Q: What does r2SCAN+U+rVV10 give for Cr<sub>8</sub>Mg<sub>3</sub>AgF<sub>48</sub> (space group P-1, #2)?
A: The calculated E<sub>g</sub> is 0.57 eV.

Q: What does HSE give for Ga<sub>6</sub>Ba<sub>4</sub>O<sub>13</sub> (space group Iba2, #45)?
A: The calculated E<sub>g</sub> is 4.49 eV.

Q: What does HSE give for RhNaCs<sub>2</sub>F<sub>6</sub> (space group Fm-3m, #225)?
A: The calculated E<sub>g</sub> is 4.43 eV.

Q: What does HSE give for CaMg3(CO3)4 (space group R32)?
A: The calculated E<sub>g</sub> is 7.03 eV.

Q: What does GW (G0W0@r2SCAN) give for CeSrN<sub>2</sub> (space group R-3m, #166) (start: r²SCAN)?
A: The calculated E<sub>g</sub> is 1.60 eV.

Task: estimate the DD-r2SCANH with spin-orbit coupling result for zincblende CdTe (space group F-43m, #216).
Answer: calculated E<sub>g</sub> 1.59 eV
Experimentally, CdTe (F-43m) has a band gap of 1.56 eV (0 K).

Q: What does r2SCAN+rVV10 give for KLi2PS4 (space group I-42m)?
A: The calculated E<sub>g</sub> is 2.72 eV.

Task: estimate the HSE result for ilmenite-type LiAsO<sub>3</sub>.
Answer: calculated E<sub>g</sub> 6.01 eV

Q: What does r2SCAN+rVV10 give for AlZn<sub>2</sub>O<sub>2</sub>N (space group Cmc2<sub>1</sub>, #36)?
A: The calculated E<sub>g</sub> is 2.28 eV.

Q: What does GW (G0W0@r2SCAN) give for AlZnON (space group Pmc2<sub>1</sub>, #26) (start: r²SCAN)?
A: The calculated E<sub>g</sub> is 4.08 eV.

Q: What does r2SCAN+rVV10 give for PdNb<sub>2</sub>Te<sub>6</sub> (space group P-31m, #162)?
A: The calculated E<sub>g</sub> is 0.00 eV.

Q: What does HSE give for orthorhombic Zn<sub>2</sub>BaAs<sub>2</sub>?
A: The calculated E<sub>g</sub> is 0.76 eV.
When Zn2BaAs2 (tetragonal ThCr2Si2-type (beta), I4/mmm) is measured, the band gap is 0.23 eV (ceramic, four-probe dc conductivity).

Task: estimate the DD-r2SCANH with spin-orbit coupling result for Hg2Nb2O7 (space group Fd-3m).
Answer: calculated E<sub>g</sub> 2.10 eV
As measured, it has a band gap of 1.8 eV.

Q: What does HSE give for wurtzite-stannite HgCu<sub>2</sub>GeS<sub>4</sub>?
A: The calculated E<sub>g</sub> is 1.19 eV.
In the lab, it shows a band gap of 1.6 eV (high-temperature orthorhombic).

Task: estimate the HSE result for W<sub>2</sub>ErCsO<sub>8</sub> (space group C2/c, #15) (remark: 4f levels left out).
Answer: calculated E<sub>g</sub> 4.93 eV

Task: estimate the r2SCAN+rVV10 result for Hg3Te2S (space group Imm2).
Answer: calculated E<sub>g</sub> 0.00 eV

Q: What does TASK give for C<sub>4</sub>O<sub>2</sub>N<sub>10</sub> (space group P2<sub>1</sub>2<sub>1</sub>2<sub>1</sub>, #19)?
A: The calculated E<sub>g</sub> is 2.72 eV.

Q: What does an optimally tuned hybrid with spin-orbit coupling give for Ag2BeSiS4 (space group I-4)?
A: The calculated E<sub>g</sub> is 3.93 eV.

Task: estimate the HSE result for ScTaP<sub>2</sub>O<sub>12</sub>S (space group Cc, #9).
Answer: calculated E<sub>g</sub> 4.93 eV

Task: estimate the HSE result for Cs<sub>2</sub>SiSe<sub>4</sub> (space group C2/m, #12).
Answer: calculated E<sub>g</sub> 2.88 eV

Task: estimate the HSE result for Sr<sub>4</sub>SiAs<sub>4</sub> (space group P-43n, #218).
Answer: calculated E<sub>g</sub> 1.73 eV

Task: estimate the HSE result for In<sub>2</sub>Se<sub>5</sub> (space group C2/m, #12).
Answer: calculated E<sub>g</sub> 1.53 eV

Task: estimate the r2SCAN+rVV10 result for Sn<sub>2</sub>Bi<sub>2</sub>Te<sub>5</sub> (space group P-3m1, #164).
Answer: calculated E<sub>g</sub> 0.58 eV

Task: estimate the DD-r2SCANH with spin-orbit coupling result for Sr4Hf3O10 (space group I4/mmm).
Answer: calculated E<sub>g</sub> 6.46 eV